Within HSE06, ScLaS2 in P4/mmm, tetragonal is found to have a volume of 21.9 Å³ per atom.
MgCd2Te3 in Cmc21 was studied in r2SCAN+D4, where its volume equals 34.3 Å³ per atom.
Mg2AgAlSe4 in I-42m was studied in HISS, where its volume equals 25.4 Å³ per atom.
Within r2SCAN, FeV2 in P-3m1, trigonal (at a pressure of 2.5 GPa) is found to have a volume of 11.8 Å³ per atom.
Ga2V2Y in I4/mmm, tetragonal (at a pressure of 20 GPa) was studied in AM05, where its volume equals 14.9 Å³ per atom.
In2AuAgTe4 in Fmm2, orthorhombic was studied in mBEEF, where its volume equals 36.8 Å³ per atom.
Within LDA, Zn5V in Cmmm, orthorhombic is found to have a volume of 12.8 Å³ per atom.
Within rSCAN, Ge5Si in I-4m2 (-0.8% biaxial strain in the (001) plane) is found to have a volume of 22.1 Å³ per atom.
ScAsSe3 in P21/m, monoclinic was studied in PET-OMat-S (machine-learned potential), where its volume equals 25.2 Å³ per atom.
Within SCAN0, InZn2AgSe4 in I-42m, tetragonal is found to have a volume of 24.8 Å³ per atom.
In the lab, Na3SbS4 (P-421c) shows a volume of 23.39 Å³/atom (diffraction). Na3SbS4 in I-43m, cubic was studied in PBEsol+D3(BJ), where its volume equals 20.8 Å³ per atom.
Zn3AsBr2Cl in Pm, monoclinic was studied in PET-OMAD-S (machine-learned potential), where its volume equals 26.8 Å³ per atom.
In experiments on Zn (P63/mmc), the volume is 15.21 Å³/atom (diffraction). Within SevenNet-0 (machine-learned potential), hcp Zn in P63/mmc, hexagonal is found to have a volume of 15.1 Å³ per atom.
Ga2LaGe2 in I4/mmm, tetragonal was studied in PET-OMAD-S (machine-learned potential), where its volume equals 20.8 Å³ per atom.
InMgSrRb in F-43m, cubic was studied in BEEF-vdW, where its volume equals 40.7 Å³ per atom.
Sn2Zn2SrBa in P-3m1, trigonal was studied in PET-OMat-S (machine-learned potential), where its volume equals 30.4 Å³ per atom.
Within HSE06, MoVSi2Ge2 in Cm, monoclinic is found to have a volume of 13.7 Å³ per atom.
GeSi5 in I-4m2, tetragonal (under uniaxial strain of -0.8% in the [001] direction) was studied in PBEsol, where its volume equals 20.3 Å³ per atom.
Within r2SCAN+rVV10, Ni9InSb2 in P-3m1 is found to have a volume of 12.4 Å³ per atom.
Within B3LYP+SOC, Al2BeTe3Se in P1, triclinic is found to have a volume of 28.7 Å³ per atom.
Hf4CN2 in I4/mmm, tetragonal was studied in r2SCAN, where its volume equals 13.6 Å³ per atom.
ZrCuGeSi in P4/nmm was studied in SevenNet-l3i5 (machine-learned potential), where its volume equals 16.1 Å³ per atom.
Fe2C in I4/mcm, tetragonal was studied in PBEsol, where its volume equals 8.4 Å³ per atom.
MgHgO2 in R-3m (at 8 GPa) was studied in r2SCAN, where its volume equals 12.5 Å³ per atom.